## Co6Ga2Mn3Sb (space group P-3m1)
PET-OMat-S (machine-learned potential) results
ΔEf: -0.20 eV atom⁻¹

## AlN2Sc (space group R-3m)
HSE06 results
calculated VBM–CBM gap: 1.94 eV

## LuBiAl2O6 (space group R3), +2.4% biaxial strain in the (0001) plane, other dimensions held
mBJ results
reciprocal of the direction-averaged inverse hole effective mass: 1.924 m0

## MgO2Sn (space group P21/m), +1.2% shear deformation between [001] and [010]
r2SCAN+D3(BJ) results
energy difference ΔE with respect to the unstrained lattice: 0.447 meV atom⁻¹
shearing stress (τ): 0.761 GPa

## Ge5N8Si (space group Pm)
rev-vdW-DF2 results
remark: doubtful: it includes the strain energy of another functional's geometry
ΔEf: -0.28 eV atom⁻¹

## orthorhombic vanadium(V) oxide (space group Pmmn)
PET-OMAD-S+D3(BJ) (machine-learned potential) results
shear modulus (VRH average): 38.09 GPa
Young's modulus (Voigt–Reuss–Hill average): 98.80 GPa

## NiCuIn2 (space group C2/m)
PBE results
density of states N(E) averaged over approximately EF ± 0.4 eV: 0.369 states/eV per atom

## SSeZr, ultrathin sheet
HSE06@PBE results
ionisation energy: 6.37 eV

## GeSi2Ti2Zr (space group Cmmm)
PBE results
unit-cell parameter a: 3.759 angstrom
b lattice parameter: 4.577 angstrom
c lattice constant: 11.40 angstrom
crystallographic density Dx: 5.348 g/cm^3
mean NN distance: 2.629 angstrom
minimum first-shell coordination distance d_min of Si: 2.584 angstrom

## Al2Nb (space group P6/mmm), at the lattice parameters of Al2Mo
RPBE results
remark: without LO-TO splitting
highest optical phonon frequency at Γ: 407 cm⁻¹

## Ba2NbO6Sb (space group P4/mmm)
r2SCAN+rVV10 results
remark: doubtful
density of states N(E) averaged over approximately EF ± 0.2 eV: 0.154 states/eV per atom

## InPdY (space group F-43m)
PET-MAD-S 1.6 (machine-learned potential) results
shear modulus (VRH average): 17.31 GPa
Young's modulus (Voigt–Reuss–Hill average): 48.27 GPa
c11: 120.1 GPa
c12: 53.83 GPa
c44: 10.86 GPa
νH: 0.394

## Ag2Cu7Pd3 (space group P-4m2)
PBEsol results
crystallographic density Dx: 10.36 g/cm^3
mean NN distance: 2.597 angstrom
unit-cell parameter a: 3.708 angstrom
c lattice constant: 11.42 angstrom
average Pd-site bond length (12 nearest neighbors): 2.646 angstrom

## In2Al2N3P (space group Pmm2)
r2SCAN results
calculated VBM–CBM gap: 0.00 eV

## N8Si3Ti3 (space group P-6)
PET-OMat-S (machine-learned potential) results
ΔEf: -1.17 eV atom⁻¹

## 51R-silicon carbide
GFN1-xTB (tight binding) results
volume: 11.3 Å^3/atom
expt.: volume = 10.34 Å³/atom (51-layer polytype, diffraction)

## RuFeTe4 (space group P2/m)
PBEsol results
ΔEf: -0.30 eV atom⁻¹

## HgTe4Zn3 (space group Amm2), Ima2 ordered phase
PBEsol results
ΔEf: -0.32 eV atom⁻¹

## N3Sc2Y (space group P-3m1)
rSCAN results
CBM effective mass: 0.22 m0

## GaLi2O4Rh (space group P-3m1), at the lattice parameters of Li2RhScO4
PBEsol results
mean NN distance: 1.859 angstrom
average Ga-site bond length (6 nearest neighbors): 2.076 angstrom

## 2H delafossite copper gallium oxide
PBEsol results
volume: 10.9 Å^3/atom
expt.: CuGaO2 (R-3m): volume = 11.32 Å³/atom (diffraction)

## CuGaSSe (space group Cc), (100)-plane biaxial strain: -2.4%
B3LYP results
calculated lowest direct band-gap energy E_dir: 1.898 eV
expt.: unstrained CuGaSSe (I-42d): optical gap = 1.92 eV (temperature not clearly stated, probably 77 K, absorption)

## O4SiSn (space group C2), +2.4% biaxial (010) strain at constant perpendicular cell length
HSE06@PBE results
calculated lowest direct band-gap energy E_dir: 4.030 eV

## FeGe2Ni (space group Pmc21), -2.25% biaxial (001) strain at constant perpendicular cell length
PBE results
magnetic moment: 0.21 μB per atom